DFT results

ThAgPO, (100) film, about 8 Å thick (on the ordered crystal's own axes), with Sn for the outermost Th; r2SCAN+SOC; E_vac − EF 4.95 eV
Ta2VC3 (I4/mmm), (110) surface, 8.7 Å film; PBE; E_vac − EF 3.70 eV
NbN, (11-20) film, about 7 Å thick; PBEsol; E_vac − EF 4.12 eV
1T-titanium diselenide, two-dimensional crystal, 2 layers; LDA; E_vac − EF 5.63 eV
carbon (R-3m), two-dimensional crystal, 3 layers; rev-vdW-DF2 (remark: doubtful); E_vac − EF 4.44 eV [experimental value: C (graphene, P63/mmc): work function = 4.6 eV (monolayer)]
TiVSi₄ (Amm2), (010) slab, 5.2 Å film; PBE; E_vac − EF 4.51 eV
epsilon-cobalt monosilicide, (001) slab, 8.8 Å film; LDA; E_vac − EF 4.75 eV [experimental value: CoSi (P213): work function = 4.87 eV (polycrystal)]
Ag₂Ni₃Sn₂ (C2/m), (001) slab, 15.2 Å film; PBE; E_vac − EF 4.23 eV